Computed values

Al3K3S4I4 in C2 by PBE -> mean atomic volume 45.2 Å³/atom
Li2SO4·H2O in P21 by PBE -> mean atomic volume 10.8 Å³/atom; vs observed: volume 10.33 Å³/atom (diffraction)
TiOF2 in P4mm by r²SCAN+rVV10 -> mean atomic volume 14.2 Å³/atom
Eu2Cs2OTe2 in I4/mmm by r²SCAN+rVV10 -> mean atomic volume 34.5 Å³/atom
C15 Ir2Zr by PBE -> mean atomic volume 17.0 Å³/atom; vs observed: volume 16.61 Å³/atom (diffraction)
cesium manganese sulfide Cs3MnS4 in P-421c by PBE -> mean atomic volume 36.6 Å³/atom
Pd2HfIn in Fm-3m by r2SCAN -> mean atomic volume 17.5 Å³/atom
AlO3H3 in R3c by r²SCAN+D4 -> mean atomic volume 6.8 Å³/atom; vs observed: AlO3H3 (P21/c): volume 7.54 Å³/atom (diffraction)
LuGaO3 in R3c by HSE06 -> mean atomic volume 11.2 Å³/atom
calcium zinc nitride Ca2ZnN2 in I4/mmm by r2SCAN -> mean atomic volume 15.9 Å³/atom; vs observed: volume 16.26 Å³/atom (diffraction)
Li3PSe4 in I-43m by HSEsol -> mean atomic volume 20.1 Å³/atom
copper telluride Cu2Te3 in Immm by r2SCAN -> mean atomic volume 26.7 Å³/atom